Calculated properties

Fe2Co (Fmmm) by MEAM (force field) -> mean atomic volume 11.5 A^3/atom
α-GeTe (R3m), (11-20) surface, 6.3 Å film by HSEsol -> calculated lowest direct bandgap 1.052 eV
ZrSiO4 (zirconium(IV) silicate) (Pmc2_1) by DFT (PBE) -> mean atomic volume 17.6 A^3/atom [measured: ZrSiO4 (I41/amd): volume 10.94 Å³/atom (diffraction)]
Cu2TlS2 (I4/mmm), (101) surface, 3.6 Å film by r2SCAN meta-GGA (remark: doubtful: it includes the strain energy of another functional's geometry) -> E_surf 0.39 J/m2
Mn2SbBi (P-6m2), (11-20) surface, 4.2 Å film by SevenNet-0 (machine-learned potential) -> E_surf 0.54 J/m2
ordered Cd0.5Zn0.5Se (Cm), (0 1 0) facet, 8.3 Å slab by PBE0@PBE -> calculated energy band gap 3.34 eV [measured: bulk Cd0.5Zn0.5Se (alloy, F-43m): band gap 2.1 eV (experimental value quoted from Adachi's 2009 compilation)]
ordered Ta0.5Nb0.5C (P3m1), neutral antisite Ta on the Nb sublattice, 36-atom supercell, referenced to the pure elements by RPBE (remark: doubtful: it includes the strain energy of another functional's geometry) -> ΔEf -0.09 eV
RuNi (C2/m), (100) surface, 4.2 Å film by DFT-LDA -> average DOS within approximately ±0.2 eV of the Fermi level 1.758 states/eV per atom
SnSi2Ge3 (I-4m2), (100) surface, 6.1 Å film, hydrogen-capped by HSE06 hybrid DFT -> ionization potential (IP) 4.87 eV
1T-vanadium(IV) telluride (P-3m1), freestanding sheet, 1 ML by PBE+D3(BJ) -> mean nearest-neighbor separation 2.682 angstrom, vertical distance between the top and bottom atoms 3.508 angstrom, a 3.514 angstrom
ordered Mo3Ga0.5Al0.5 (Pm-3), neutral antisite Al on the Ga sublattice, 32-atom supercell by DFT-LDA -> average DOS within approximately ±0.4 eV of the Fermi level 0.431 states/eV per atom
Al4 As4 Ga1 P1 (R3m), Ge incorporated on the As sublattice (site 2 of 4), 1 of 16 replaced by r2SCAN meta-GGA (remark: doubtful: it includes the strain energy of another functional's geometry) -> energy of substitution 1.64 eV
Bi4 In1 Li1 Sb4 Te14 (P2/m) by MACE-MPA-0+D3(BJ) (machine-learned potential) -> K0 39 GPa
GeSiN2O, (100) film, about 10 Å thick (on the ordered crystal's own axes), with As for the outermost N by PBE0@PBE -> ionization potential (IP) 6.21 eV
half-Heusler ScPtBi by PET-OMat-S (machine-learned potential) -> maximum zone-centre vibrational frequency of the computational cell 220.0 cm-1
ordered PdTe0.5Se1.5 (P2_1), (1 0 0) facet, 18.2 Å slab by DFT (PBE) -> E_surf 0.36 J/m2